formula & symmetry & case & functional & remark & result & measured \\
\hline
tetragonal Al2 La1 O6 Sc1 & P4/mmm & strained +1.5% in shear between [100] and [001] & B3LYP & - & calculated energy band gap 3.74 eV & - \\
tetragonal Ni8 W1 & I4/mmm & - & PET-OMat-S (machine-learned potential) & - & minimum optical phonon frequency ω$_{min}$ at the Γ point (imaginary modes negative) 146.6 1/cm & - \\
Co4Pd3Ni3 & P3m1 & -2% uniaxial strain along [11-20] & SevenNet-l3i5 (machine-learned potential) & - & V/N 12.4 Å³ per atom & - \\
rhombohedral Co2 Ni2 Ru1 Si10 & R3m & - & PBEsol & - & enthalpy of formation -0.51 eV atom⁻¹ & - \\
monoclinic Ga2 In2 S5 Se1 & C2 & - & r²SCAN & - & hole conductivity effective mass (directional harmonic mean) 0.717 m_e; G$_{VRH}$ 25.82 GPa; VRH-averaged elastic modulus E 70.33 GPa; polycrystalline Poisson's ratio ν (Hill average) 0.362; v$_L$ (polycrystal) 4.955 km/s & - \\
L21 Ni$_2$CuSn & - & biaxially strained by -2% in the (111) plane & r²SCAN & - & calculated energy band gap 0.00 eV & - \\
orthorhombic B4 Nb1 & Immm & - & HSE06 & - & V/N 9.0 Å³ per atom & - \\
rhombohedral Cs1 Na2 P1 & R3m & - & PBEsol & - & V/N 33.9 Å³ per atom & - \\
cubic zinc(II) selenide (ZnSe) & Fm$\bar{3}$m & - & r²SCAN & - & electronic density of states near the Fermi level (within about 0.2 eV) 0.268 states/eV per atom; Fermi velocity averaged over the Fermi surface 4.253 10⁵ m/s & - \\
Ti12HfIn3 & Imm2 & at 1.5 GPa & PBEsol & - & V/N 17.4 Å³ per atom & - \\
monoclinic C$_6$H$_3$F$_3$ & C2/c & - & r²SCAN+D3(BJ) & - & minimum optical phonon frequency ω$_{min}$ at the Γ point (imaginary modes negative) 25.09 1/cm & - \\
triclinic C$_6$H$_5$IN$_2$ & P$\bar{1}$ & - & PET-MAD-S 1.6+D3(BJ) (machine-learned potential) & - & V/N 12.9 Å³ per atom & - \\
rhombohedral Br3 H4 N1 Sn1 & R3 & - & HSE06 & - & calculated energy band gap 2.76 eV & - \\
ZnInAsSe & R3m & +4.5% biaxial strain in the (0001) plane & PBEsol & - & V/N 27.1 Å³ per atom & - \\
CsCl-type IrAl & - & uniaxial ε_[110] = +3%, ε$_⊥$ = 0 & HSE06 & - & calculated energy band gap 0.00 eV & - \\
tetragonal C2 Cu1 Rb1 & P4$_2$/mmc & - & BEEF-vdW & - & calculated energy band gap 2.20 eV & - \\
Nd2CuO4 & I4/mmm & at 3 GPa & PBEsol & - & V/N 12.5 Å³ per atom & Nd2CuO4 (I4/mmm) at ambient pressure: volume = 13.45 Å³/atom (20 K, diffraction) \\
tetragonal Cd2 Fe3 In1 & P4/mmm & - & PBEsol & - & magnetization M 1.23 Bohr magnetons per atom & - \\
Co4Ni3 & I4/mmm & - & LDA & doubtful: it includes the strain energy of another functional's geometry & enthalpy of formation 0.03 eV atom⁻¹ & - \\
tetragonal Al4 V5 & I4/mmm & - & MACE-MPA-0 (machine-learned potential) & - & minimum optical phonon frequency ω$_{min}$ at the Γ point (imaginary modes negative) 115.8 1/cm & - \\
monoclinic Ge1 Ni5 & C2/m & constrained to the Pd$_5$Ge lattice & PBEsol & - & electronic density of states near the Fermi level (within about 0.4 eV) 1.768 states/eV per atom; spin polarization P close to the Fermi level -32.41 %; max. atomic spin moment m$_s$ 0.427 Bohr magnetons & - \\
trigonal Mg4 Se5 Te1 Zn2 & P3m1 & - & rSCAN & - & calculated energy band gap 1.41 eV & - \\
triclinic aluminium tantalate (AlTaO$_4$) & P1 & - & r²SCAN & - & V/N 10.2 Å³ per atom & AlTaO4 (C2/m): volume = 11.73 Å³/atom (diffraction) \\
Pb3ZnTe4 & R-3m & - & GFN1-xTB (tight binding) & - & G$_{VRH}$ 23.54 GPa; VRH-averaged elastic modulus E 64.20 GPa; elastic modulus C$_{11}$ 101.3 GPa; elastic modulus C$_{12}$ 59.01 GPa; elastic modulus C$_{13}$ 69.99 GPa; elastic modulus C$_{33}$ 109.1 GPa & - \\
trigonal S7 Sn4 Te1 & P3m1 & biaxially strained by +3% in the (0001) plane & rVV10 & - & V/N 25.5 Å³ per atom & - \\
tetragonal strontium magnesium fluoride (SrMgF$_4$) & I4$_1$/a & - & HSE06 & - & calculated energy band gap 9.04 eV & - \\
monoclinic Al5 As2 P3 & C2 & - & PET-MAD-S 1.6 (machine-learned potential) & - & bulk modulus K 74 GPa & - \\
orthorhombic Co1 Ta1 Te5 & Cmcm & - & r²SCAN+rVV10 & - & lattice parameter a 3.636 angstrom; b 13.13 angstrom; lattice parameter c 15.27 angstrom; crystallographic density D$_x$ 7.997 g/cc; mean NN distance 2.600 angstrom & - \\
orthorhombic Co5 Fe3 & Pmmm & - & r²SCAN & - & magnetization M 2.22 Bohr magnetons per atom & - \\
CaMg5As4 & P-3m1 & -1% biaxial strain in the (0001) plane & HSE06 & - & lattice parameter a 4.261 angstrom; lattice parameter c 13.91 angstrom; crystallographic density D$_x$ 3.503 g/cc; mean NN distance 2.677 angstrom; smallest first-neighbour distance of calcium 3.054 angstrom; longest Ca–X distance (X = first-shell neighbor) 3.054 angstrom & - \\
triclinic O1 Ru1 Zr6 & P$\bar{1}$ & - & MACE-MPA-0 (machine-learned potential) & - & V/N 19.2 Å³ per atom & - \\
trigonal Al3 B3 N3 P2 Sb1 & P31m & biaxially strained by -0.75% in the (0001) plane & DD-r²SCANH & - & energy at which optical absorption first reaches 10 per micrometre 3.408 eV; reflectance (589 nm) 23.65 %; real refractive index (589 nm) 2.891; extinction coefficient κ (λ = 589 nm) 0.069; real refractive index (193 nm) 2.515; extinction coefficient κ (λ = 193 nm) 1.703 & - \\